Crystal & Symmetry & Case & observed & Functional & Remark & Result \\
\hline
ZnPtF$_{6}$ (zinc platinum fluoride) & R$\bar{3}$, rhombohedral & ε_[11$\bar{2}$0] = +1%, uniaxial & - & WC & doubtful & mean electron effective mass 3.31 m_e \\
LiTi$_{3}$Se$_{6}$ (lithium titanium selenide) & P$\bar{3}$m1, trigonal & - & - & vdW-DF-cx & - & density of states within about 0.2 eV of the Fermi level 0.418 states/eV per atom \\
tistarite (Ti$_{2}$O$_{3}$) & - & ε_[0001] = +1.5%, uniaxial & unstrained Ti2O3 (R-3c): volume = 10.53 Å³/atom (diffraction) & DFT (PBE) & - & volume 10.6 Å³/atom \\
ordered InTe$_{0.25}$S$_{0.25}$Se$_{0.5}$ & - & freestanding sheet & - & PBE+D4 & doubtful & ionization energy 5.75 eV \\